DFT results

Within PET-OMAD-S (machine-learned potential), TaMo (space group Cmmm) is found to have a G_VRH of 61.20 GPa, an E_VRH of 167.9 GPa, a Hill-averaged Poisson ratio of 0.372, a longitudinal wave velocity of the polycrystalline aggregate of 4.621 km/s, a shear sound speed (polycrystalline) of 2.087 km/s and a Debye characteristic temperature from elastic data of 276.0 K.

Within WC, YIrZn (space group Cmcm) is found to have a density of states within about 0.2 eV of the Fermi energy of 0.460 states/eV per atom.

ordered Mg0.5Cd0.5Se (space group Cm) (at 1 GPa) was studied in GGA-PBEsol, where its wavenumber of the lowest-lying optical phonon at the Brillouin zone centre (negative if imaginary) equals 34.53 cm-1, its orientationally averaged electronic relative permittivity εr,∞ equals 5.933 and its directionally averaged long-wavelength refractive index equals 2.436.

Nb2AsP (space group Imm2) was studied in LAK, where its density of states within about 0.2 eV of the Fermi energy equals 0.162 states/eV per atom and its average Fermi velocity equals 3.417 10⁵ m/s.

Within HSE, La3LuS6 (space group P3m1) is found to have a CBM effective mass of 0.59 mₑ.

SrEuIr4Ge4 (space group Cmmm) was studied in HSE, where its longitudinal wave velocity of the polycrystalline aggregate equals 4.355 km/s, its shear sound speed (polycrystalline) equals 2.638 km/s and its Debye characteristic temperature from elastic data equals 327.0 K.

In4AlP2As3 (space group R3m) was studied in DFT-LDA (remark: doubtful: it includes the strain energy of another functional's geometry), where its E_form equals -0.25 eV/atom.

Within DFT-LDA, NaIF2 (space group P6_3/mmc) is found to have a wavenumber of the lowest-lying optical phonon at the Brillouin zone centre (negative if imaginary) of -81.33 cm-1.

Within r²SCAN, RbAlSe2 (space group I4/mcm) (remark: without LO-TO splitting) is found to have a highest Γ-point phonon frequency of 406 cm-1.

BaSrBiI (space group R3m) was studied in HSE, where its computed band-gap energy equals 1.58 eV.

KAuSe2O8 (space group P-1) was studied in r²SCAN (remark: doubtful: the cell's symmetry or starting geometry may have kept it from a lower structure), where its static relative permittivity equals 5.1.

RbCdYBr6 (space group P312) was studied in GGA-PBEsol, where its atomic volume equals 37.1 Å^3/atom.

CdZn2Se3 (space group P3m1) (at 1.5 GPa) was studied in r²SCAN, where its wavenumber of the lowest-lying optical phonon at the Brillouin zone centre (negative if imaginary) equals 35.10 cm-1.

Within PET-MAD-S 1.6 (machine-learned potential), MgCdSi2P4 (space group I-4) (-1.2% biaxial strain in the (001) plane) is found to have a wavenumber of the lowest-lying optical phonon at the Brillouin zone centre (negative if imaginary) of 91.37 cm-1.

CaRuAs (space group P-6m2) was studied in GGA-PBEsol (remark: doubtful), where its average Fermi velocity equals 3.408 10⁵ m/s.

Within HISS, Zr3Pt4As4 (space group I-42m) (on the lattice of Zr3Pt4Sb4) is found to have a computed smallest valence-to-conduction band gap at the same k-point of 0.931 eV.

Within r²SCAN, Y4Co4Si3Ge (space group I4mm) is found to have an E_form of -0.70 eV/atom.

Within GGA-PBEsol, MgLaPt2Zn2 (space group P-3m1) is found to have an E_form of -0.75 eV/atom.

Sn2ZnN (space group P6_3/mmc) (on the lattice of Ti2ZnN) was studied in r²SCAN, where its computed band-gap energy equals 0.00 eV.

ordered Ba0.5Sr0.5Te (space group P4/mmm) was studied in PBEsol+D3(BJ) (remark: doubtful: it includes the strain energy of another functional's geometry), where its E_form equals -1.70 eV/atom.

InSiS3 (space group P-31m) (+1% biaxial strain in the (0001) plane) was studied in HSE06+D3, where its computed band-gap energy equals 2.22 eV.

Within r²SCAN, MoNiAl2 (space group P4/mmm) is found to have a mass per unit volume of 6.413 g/cm³, an average nearest-neighbour interatomic distance of 2.634 angstrom, a lattice parameter a of 3.913 angstrom, a lattice parameter c of 3.527 angstrom and an average nearest-neighbor distance at the 12-coordinate Ni site of 2.679 angstrom.

Within r2SCAN+D3(BJ), AsO2 (arsenic dioxide) (space group P2_1) is found to have a Γ-point frequency of the computational cell's topmost phonon branch of 848.2 cm-1.

Li4BaSb2 (space group R-3m) was studied in SevenNet-0+D3(BJ) (machine-learned potential), where its E_form equals -0.83 eV/atom.

ZrPtGe2 (space group P4/nmm) was studied in LDA (VWN), where its density of states within about 0.2 eV of the Fermi energy equals 0.521 states/eV per atom.

BaScSiF (space group P4/nmm) was studied in HISS, where its wavenumber of the lowest-lying optical phonon at the Brillouin zone centre (negative if imaginary) equals 62.21 cm-1.

Within r²SCAN, PdGa2 (space group I4/mcm) is found to have an atomic volume of 16.4 Å^3/atom.

Hf3Zn2In (space group P4/mmm) was studied in DFT-LDA (remark: doubtful: it includes the strain energy of another functional's geometry), where its E_form equals -0.21 eV/atom.

Within PET-OMAD-S (machine-learned potential), SrCa2Zn (space group P4mm) is found to have a G_VRH of 13.85 GPa, an E_VRH of 34.01 GPa, a C11 of 43.83 GPa, a C12 of 7.87 GPa, a C13 of 13.46 GPa and a C33 of 31.12 GPa.

Nb2InC (niobium indium carbide) (space group R3m) was studied in HSE, where its density of states within about 0.2 eV of the Fermi energy equals 0.353 states/eV per atom and its average Fermi velocity equals 5.494 10⁵ m/s.

In the lab, unstrained Mo (Im-3m) shows a volume of 15.57 Å³/atom (diffraction). Within r²SCAN, Mo (space group Im-3m) (-0.8% biaxial strain in the (110) plane) is found to have an atomic volume of 15.5 Å^3/atom.

Within HSE, K2CuIrH6 (space group P-3m1) (+1% biaxial strain in the (0001) plane, other dimensions held) is found to have an average nearest-neighbour interatomic distance of 1.957 angstrom, a distance from iridium to the closest atom in its first coordination shell of 1.682 angstrom and a d_max from Ir to its first coordination shell of 1.682 angstrom.